Simulation summary

We ran DFT-PBEsol on orthorhombic MgLi2Br3Cl [Amm2] and found that its static dielectric constant is 9.1. When hexagonal Ca2NI [P6_3/mmc] (under biaxial strain of +3% in the (10-10) plane, other dimensions fixed) is calculated with DFT (r2SCAN), the lowest optical phonon frequency at Γ (imaginary shown as negative) is 44.56 1/cm, the one-third of the trace of the high-frequency dielectric tensor is 5.051 and the directionally averaged long-wavelength refractive index is 2.248. When CaIn2TiO6 [R3] is calculated with DFT (r2SCAN), the cell volume per atom is 12.4 Å3/atom. We ran PBEsol+SOC on orthorhombic AuPdLaCa [Amm2] and found that its density of electronic states g(E) within roughly 0.2 eV on either side of the Fermi level is 0.650 states/eV per atom and its mean Fermi speed is 4.173 10⁵ m/s. We ran DFT-PBEsol on rhombohedral ZnCd3STe3 [R3m] (biaxially strained by -1.5% in the (11-20) plane) and found that its E_strain is 3.305 meV atom⁻¹ and its average in-plane stress (tensile positive) is -1.172 GPa. We ran DFT-PBEsol on orthorhombic Mo3ZrCN3 [Amm2] and found that its bulk modulus K is 306 GPa. When rhombohedral Al3Ga4InAs8 [R3m] is calculated with PET-OMat-S (machine-learned potential) (remark: without LO-TO splitting), the highest optical phonon frequency at Γ is 363 1/cm. When trigonal TiCsO6Cl [P312] (biaxially strained by -1.2% in the (0001) plane) is calculated with DFT (r2SCAN), the perpendicular strain ε⊥ along the (0001) normal is 0.587 %. We ran hybrid DFT (HSE06) on orthorhombic PbSi3CGe3 [Amm2] (using the SnSi3CGe3 cell parameters) and found that its density of electronic states g(E) within roughly 0.2 eV on either side of the Fermi level is 0.210 states/eV per atom. When tetragonal Al2Ir3Sc [P4/mmm] is calculated with hybrid DFT (HSE06), the density of electronic states g(E) within roughly 0.2 eV on either side of the Fermi level is 0.158 states/eV per atom. We ran DFT-PBEsol on A15 AuNb3 (biaxially strained by +3% in the (111) plane) (remark: without LO-TO splitting) and found that its highest optical phonon frequency at Γ is 232 1/cm. We ran DFT (r2SCAN) on monoclinic SnZnNa2Se2S2 [C2] and found that its electron effective mass m* is 0.24 mₑ. In experiments on unstrained SnCl2 (Pnma), the volume is 26.49 Å³/atom (diffraction). We ran DFT (LDA) on SnCl2 [C2/m] (+2.4% biaxial strain in the (100) plane) and found that its cell volume per atom is 24.9 Å3/atom. When beta-AlNi is calculated with HSE03 (remark: without LO-TO splitting), the highest optical phonon frequency at Γ is 291 1/cm. When orthorhombic ZnBaTe2O7 [Ama2] (biaxially strained by -1% in the (001) plane) is calculated with DFT (r2SCAN), the E_strain is 1.842 meV atom⁻¹ and the average in-plane stress (tensile positive) is -2.107 GPa. When PdNiGe [P4/nmm] (+1.5% biaxial strain in the (110) plane) is calculated with DFT-PBEsol, the lowest optical phonon frequency at Γ (imaginary shown as negative) is 92.74 1/cm. When trigonal SnAgAuPd2 [P3m1] is calculated with MACE-MPA-0 (machine-learned potential), the C44 is 18.78 GPa, the νH is 0.383, the polycrystalline longitudinal sound velocity is 3.320 km s⁻¹, the polycrystalline transverse sound velocity is 1.448 km s⁻¹ and the θD from elastic constants is 180.6 K. When monoclinic BiPbO2F [P2_1/m] (ε_[001] = +0.75%, uniaxial) is calculated with DFT (r2SCAN), the cell volume per atom is 18.2 Å3/atom. When BaSrO2 [Pmma] (1 + 1 superlattice) is calculated with DFT (r2SCAN), the density is 5.652 g/cc, the nearest-neighbor distance averaged over all atoms is 2.664 Å, the lattice constant a is 6.435 Å, the unit-cell parameter b is 3.682 Å, the c is 6.373 Å and the mean nearest-neighbour (NN) distance of barium for a coordination number of 6 is 2.665 Å. Experiment gives unstrained BeO (wurtzite, P63mc) a band gap of 10.6 eV. When wurtzite BeO [P6_3mc] (biaxially strained by +0.75% in the (11-20) plane) is calculated with hybrid DFT (HSE06), the computed direct band gap is 9.391 eV. As measured, unstrained Ni3Mn (ordered fcc, Pm-3m) has a band gap of 0 eV (metallic, no gap). When L12 Ni3Mn (ε_[001] = +1%, uniaxial) is calculated with HISS, the computed band gap is 0.00 eV. We ran DFT (r2SCAN) on tetragonal ZnMg3Se4 [I-42m] and found that its static dielectric constant is 7.3. When rhombohedral GaAg2NaCl6 [R3] (using the NaAg2InCl6 cell parameters) is calculated with DFT-PBEsol, the lowest optical phonon frequency at Γ (imaginary shown as negative) is 33.12 1/cm. We ran hybrid DFT (HSE06) on rhombohedral Mn2Mg2S3Se [R3m] (remark: not the ground state; without LO-TO splitting) and found that its highest optical phonon frequency at Γ is 381 1/cm. When trigonal In4P3As [P3m1] (ε_[0001] = +0.8%, uniaxial) is calculated with DFT (LDA) (remark: doubtful: the gap is so narrow that the bands may be crossed or inverted), the computed band gap is 0.02 eV. We ran rVV10 on monoclinic Ga4SeS3 [Cm] and found that its cell volume per atom is 23.3 Å3/atom. We ran r2SCAN+D4 on orthorhombic Mg2PAs3 [Cmc2_1] (remark: doubtful) and found that its one-third of the trace of the high-frequency dielectric tensor is 9.805 and its directionally averaged long-wavelength refractive index is 3.131. We ran DFT-PBEsol on orthorhombic TaGa2AsO8 [Cmmm] (biaxially strained by -2.4% in the (010) plane) and found that its computed direct band gap is 1.492 eV. When rhombohedral NiPt3Hf4Ge4 [R3m] is calculated with PET-OMat-S (machine-learned potential), the GH is 62.09 GPa, the Hill Young's modulus EH is 163.2 GPa, the C11 is 234.1 GPa, the C12 is 109.4 GPa, the C13 is 96.50 GPa and the C33 is 246.2 GPa. When tetragonal Pb3Y6O2 [I4/mmm] is calculated with hybrid DFT (HSE06), the enthalpy of formation is -1.57 eV atom⁻¹. Measurements on unstrained SnZnCu2Se4 (I-4) find a band gap of 1.0 eV. We ran HISS on kesterite-type SnZnCu2Se4 ([110]–[001] shear strain: +1.5%) and found that its computed direct band gap is 1.401 eV, its E_strain is 0.651 meV atom⁻¹ and its shear stress σs is 0.600 GPa. When monoclinic GaAlTi10 [C2/m] is calculated with LDA (VWN), the density of electronic states g(E) within roughly 0.4 eV on either side of the Fermi level is 1.322 states/eV per atom.